DFT results

Calculations on ZnCrO(PO4) (space group C2/c) with HSE06 yield a calculated direct band gap of 4.31 eV.
With HSE06, we obtain for BaMgVF7 (space group P21/c) a calculated direct band gap of 3.66 eV.
Calculations on Ag2OsBr6 (space group R-3) with HSE06 yield a calculated direct band gap of 1.17 eV.
With HSE06, we obtain for Ca3TeO6 (space group P21/c) a calculated direct band gap of 5.75 eV, a calculated band gap in the presence of spin-orbit coupling of 5.46 eV and a calculated direct gap Eg,dir with spin-orbit coupling included of 5.75 eV.
Calculations on K2Cd2PoO6 (space group C2/m) with HSE06 yield a calculated direct band gap of 2.48 eV, a calculated band gap in the presence of spin-orbit coupling of 2.49 eV and a calculated direct gap Eg,dir with spin-orbit coupling included of 2.51 eV.
With HSE06, we obtain for Ca2PdNbO6 (space group P21/m) a calculated direct band gap of 1.61 eV.
Calculations on Sc2PuCl6 (space group C2/m) with HSE06 yield a calculated direct band gap of 0.65 eV.
With r2SCAN+rVV10, we obtain for CeHBr2 (space group P63/mmc) a calculated direct band gap of 0.93 eV.
Calculations on KTcH2F8 (space group P-1) with HSE06 yield a calculated direct band gap of 2.40 eV.
With r2SCAN, we obtain for KNbO3 (space group Pm-3m) a calculated direct band gap of 2.63 eV.
Calculations on K2AuInCl6 (space group P1) with r2SCAN+rVV10 yield a calculated direct band gap of 3.43 eV and a calculated band gap in the presence of spin-orbit coupling of 3.01 eV.
With HSE06, we obtain for CsSrAsCl6 (space group P312) a calculated direct band gap of 4.61 eV, a calculated band gap in the presence of spin-orbit coupling of 4.43 eV and a calculated direct gap Eg,dir with spin-orbit coupling included of 4.51 eV.
Calculations on CrSi2 (space group Fddd) with HSE06 yield a calculated direct band gap of 1.07 eV and a calculated band gap in the presence of spin-orbit coupling of 0.71 eV. In experiments on CrSi2 (P6222), the smallest direct gap is 0.67 eV (optical absorption) and the band gap is 0.35 eV.
Calculations on KTlMo2O8 (space group P-3m1) with HSE06 yield a calculated direct band gap of 4.69 eV, a calculated band gap in the presence of spin-orbit coupling of 4.71 eV and a calculated direct gap Eg,dir with spin-orbit coupling included of 4.71 eV.
With HSE06, we obtain for C32H32N2O4S4 (space group P-1) a calculated direct band gap of 1.85 eV and a calculated band gap in the presence of spin-orbit coupling of 1.82 eV.
Calculations on K2VBr4Cl2 (space group C2/m) with HSE06 yield a calculated direct band gap of 1.80 eV.
With HSE06, we obtain for Rb3La2YO6 (space group C2/m) a calculated direct band gap of 4.92 eV and a calculated band gap in the presence of spin-orbit coupling of 4.82 eV.
Calculations on TiNb(PO4)3 (space group R3c) with HSE06 yield a calculated direct band gap of 4.59 eV and a calculated band gap in the presence of spin-orbit coupling of 4.55 eV.
With HSE06, we obtain for NiZrSnS3 (space group P21/m) a calculated direct band gap of 0.81 eV, a calculated band gap in the presence of spin-orbit coupling of 0.76 eV and a calculated direct gap Eg,dir with spin-orbit coupling included of 0.81 eV.
Calculations on Pr2ErIn3Te6 (space group C2/m) with HSE06 (remark: 4f levels left out) yield a calculated direct band gap of 0.97 eV.
With HSE06, we obtain for Na2MgPaS4 (space group P2/m) a calculated direct band gap of 1.83 eV.
Calculations on C17H9ClN2O2 (space group P-1) with HSE06 yield a calculated direct band gap of 3.31 eV and a calculated band gap in the presence of spin-orbit coupling of 3.31 eV.
Calculations on Rb2GaBS4 (space group Fddd) with HSE06 yield a calculated direct band gap of 4.08 eV and a calculated band gap in the presence of spin-orbit coupling of 3.94 eV.
Calculations on C10H16F6N10O2Si (space group P-1) with HSE06 yield a calculated direct band gap of 4.60 eV and a calculated band gap in the presence of spin-orbit coupling of 4.53 eV.